IrPt [R-3m] | DFT-r2SCAN | computed band-gap energy: 0.00 eV
Ag3GeF7 [R3m], +3% axial strain in the [11-20] direction | RS-DDH | computed band-gap energy: 3.51 eV
Re3S3SeTe2 [Cm] | rev-vdW-DF2 | computed band-gap energy: 0.00 eV
ZnHg3P8 [C2/m], +1.5% (100) biaxial strain, out-of-plane dimension fixed | rVV10 | computed band-gap energy: 0.00 eV
4H-Ge | PBEsol0 | computed band-gap energy: 1.06 eV
CuSiO3 [Pmma], -1.6% isotropic strain within the (001) plane | HSE06+D3(BJ) (remark: not the ground state) | computed band-gap energy: 3.76 eV [measured: unstrained CuSiO3 (dehydrated dioptase, R-3): band gap = 3.52 eV (powder, 300 K, UV-VIS reflectance)]
alpha-Zr [P63/mmc] | DFT (LDA) | computed band-gap energy: 0.00 eV [measured: band gap = 0 eV (a metal, no gap)]
V6WFe [Amm2], +0.5% isotropic strain within the (001) plane | HISS | computed band-gap energy: 0.00 eV
ZrV2C2 [Immm], same cell size and shape as ZrNb2C2 | PBEsol+DMFT | computed band-gap energy: 0.00 eV
RbLiSnF6 [P312] | r²SCANh | computed band-gap energy: 7.62 eV
La2Ag2AlInGa4 [Pmm2] | r²SCAN+rVV10+SOC | computed band-gap energy: 0.00 eV
MnPt2Se6 [C2/m], ferromagnetically ordered | DFT-HSE06 | computed band-gap energy: 0.00 eV
CeSF [P63/mmc] | DFT-PBEsol | computed band-gap energy: 0.00 eV [measured: CeSF (P4/nmm): band gap = 2.08 eV (optical absorption edge)]
γ''-NbNi3 [I4/mmm], +1.5% isotropic strain within the (001) plane | DFT-HSE06 | computed band-gap energy: 0.00 eV
Pb2STe [P4/mmm] | DFT-HSE06 | computed band-gap energy: 0.50 eV
Ga5AlAs4Sb2 [P3m1], -1.2% isotropic strain within the (0001) plane | DFT-HSE06 | computed band-gap energy: 0.49 eV